Computed values

crystal; space group; method; volume [Å3/atom]; measured
V2Pd2C; R-3m; r2SCAN; 12.4; -
CuAu; Pmma, no. 51; LDA; 14.0; CuAu (P4/mmm): volume = 14.39 Å³/atom (diffraction)
Ba₂LaTaO₆; I4/m, no. 87; SCAN+rVV10; 16.0; -
In4NAs3; R3m; HSE06; 25.0; -
LaSc₂Br₃At₆; Cm, no. 8; r²SCAN+D3(BJ); 39.3; -
AgAl; Cmcm; r2SCAN; 16.7; AgAl (R-3m): volume = 17.18 Å³/atom (diffraction)
Al₅P₂As₂Sb; R3m, no. 160; PBEsol; 23.0; -
Ca₂RuZn₆; P-3m1, no. 164; SOGGA; 17.4; -